Computed values

β-GaCuO₂, uniaxially strained by -0.8% along [001] | CAM-B3LYP | computed direct band gap: 4.459 eV | median energy of optical transitions: 11.80 eV [experiment: unstrained GaCuO2 (Pna21): band gap 1.47 eV (powder, diffuse reflectance absorption edge)]
cesium lithium chromium fluoride Cs₂LiCrF₆ (P-3m1, No. 164) | AM05 (remark: doubtful: it includes the strain energy of another functional's geometry) | enthalpy of formation: -2.74 eV atom⁻¹
hexagonal Co₃N, biaxially strained by -0.5% in the (11-20) plane | r²SCAN (remark: doubtful) | mean atomic volume: 9.5 A^3/atom
C12H12Cl4AgN2 (P-1), on the lattice of C12H12Cl4CuN2 | r2SCAN+D3(BJ) | mean nearest-neighbour distance: 1.305 angstrom | average distance from the Ag site to its 4 nearest neighbors: 2.449 angstrom
Zn₂MnBa₂As₂O₂ (I4/mmm, No. 139), FM ordering | r²SCAN (remark: doubtful: it includes the strain energy of another functional's geometry) | enthalpy of formation: -1.57 eV atom⁻¹
ruthenium iridium silicide RuIr₂Si₂ (P-3m1, No. 164) | GGA-PBEsol | unit-cell edge length a: 3.968 angstrom | cell length c: 5.091 angstrom | mass density: 12.96 g/cm³ | mean nearest-neighbour distance: 2.410 angstrom
tantalum zinc tin carbide Ta₄ZnSnC₂ (P-6m2, No. 187) | BEEF-vdW (remark: doubtful: it includes the strain energy of another functional's geometry) | enthalpy of formation: -0.35 eV atom⁻¹
tin sulfide SnS₂ (Fd-3m, No. 227) | GGA-PBEsol | mean atomic volume: 23.1 A^3/atom
Ti₃Cu₄ intermetallic (I4/mmm, No. 139), uniaxially strained by -1.6% along [001] | GGA-PBEsol | net magnetization: 0.05 Bohr magnetons per atom
theta-Al2O3 (C2/m) | WC | direction-averaged hole mass mh (harmonic mean): 3.785 m₀
Ag₇Ni intermetallic (C2/m, No. 12) | r²SCAN | density of states N(E) averaged over approximately EF ± 0.2 eV: 0.383 states/eV per atom | polycrystalline shear modulus in the Voigt-Reuss-Hill approximation: 30.56 GPa | E_Hill: 84.01 GPa | Hill-averaged Poisson ratio: 0.374 | longitudinal sound velocity vl (polycrystalline): 3.845 km/s | S-wave velocity of the polycrystalline material: 1.722 km/s
sodium lanthanum zirconium oxide NaLaZr₂O₆ (P4/mmm, No. 123) | PET-MAD-S 1.6 (machine-learned potential) | mean atomic volume: 14.0 A^3/atom
molybdenum titanium chromium nitride Mo₂TiCrN₄ (Imma, No. 74) | r²SCAN (remark: doubtful) | enthalpy of formation: -0.82 eV atom⁻¹
Al₂Ga₄As₃Sb₃ (P3m1, No. 156), biaxially strained by +3% in the (0001) plane | GGA-PBEsol | total energy per atom referenced to zero strain: 16.99 meV/atom | mean in-plane stress σ∥ (positive = tensile): 3.384 GPa
ordered TiRhMg₀.₅Zn₀.₅ (C2/m, No. 12) | GGA-PBEsol | mean atomic volume: 15.3 A^3/atom
KNaBa2Br6 (R3) | r²SCAN | enthalpy of formation: -2.34 eV atom⁻¹
ZnAg₂SiSSe₃ (Cm, No. 8), +2.4% (001) biaxial strain, out-of-plane dimension fixed | GGA-PBEsol | total energy per atom referenced to zero strain: 10.37 meV/atom | mean in-plane stress σ∥ (positive = tensile): 2.985 GPa
Y4PdAu2Zn (R-3m), +1% uniaxial strain along [11-20] | HSE | density of states N(E) averaged over approximately EF ± 0.2 eV: 0.442 states/eV per atom
HfFe₄Al₈ intermetallic (I4/mmm, No. 139), at a pressure of 7.5 GPa | PET-OMat-S (machine-learned potential) | mean atomic volume: 13.3 A^3/atom
zirconium iridium boride ZrIr₃B (Pm-3m, No. 221) | PET-OMat-S (machine-learned potential) (remark: without LO-TO splitting) | highest phonon wavenumber at q = 0 (without LO–TO splitting): 590 cm⁻¹
HfZr4C4As (I4/mmm) | SevenNet-l3i5 (machine-learned potential) | mean atomic volume: 14.5 A^3/atom
calcium bismuth oxide CaBi₂O₆ (P-31m, No. 162), +1% (10-10) biaxial strain, out-of-plane dimension fixed | r²SCAN | conduction-band effective mass: 0.37 m₀
Ca2MgPd4Ga3 (P-4m2) | GGA-PBEsol | density of states N(E) averaged over approximately EF ± 0.2 eV: 0.418 states/eV per atom
ilmenite-type ZnTiO3 (R-3), +2% biaxial strain in the (0001) plane | HSE06+BSE | electron–hole binding energy of the lowest direct excitonic state: 0.438 eV | lowest bright exciton energy: 4.367 eV | n at 589 nm including e–h interaction: 2.415
C12H12Cl4CuN2 (P-1) | r2SCAN+D3(BJ)-ATM | net magnetization: 0.03 Bohr magnetons per atom
Ga₂MgSiN₄ (I-42m, No. 121) | r²SCAN | conduction-band effective mass: 0.27 m₀
Si (C2/m, No. 12), biaxially strained by +2.4% in the (010) plane | LDA | computed Eg: 0.48 eV [experiment: unstrained Si (cubic, Fd-3m): band gap 1.11 eV]
CsSbN₂ (Fd-3m, No. 227), at a pressure of 2 GPa | GW (G0W0 from HSE06) | computed Eg: 2.29 eV
AuInS2 (I-42d) | r²SCAN | mass density: 6.470 g/cm³ | mean nearest-neighbour distance: 2.498 angstrom | unit-cell edge length a: 5.796 angstrom | cell length c: 11.49 angstrom | average distance from the Au site to its 4 nearest neighbors: 2.512 angstrom
Ga₄In₂Te₅Se (Cm, No. 8) | LDA (remark: doubtful: it includes the strain energy of another functional's geometry) | enthalpy of formation: -0.32 eV atom⁻¹
ordered GeSe₀.₅Te₀.₅, two-dimensional crystal | LDA | direction-averaged hole mass mh (harmonic mean): 0.112 m₀
Ga₄CdSb₄S (R3m, No. 160) | MACE-MPA-0 (machine-learned potential) | lowest zone-centre optic mode frequency (negative when imaginary): 30.06 cm⁻¹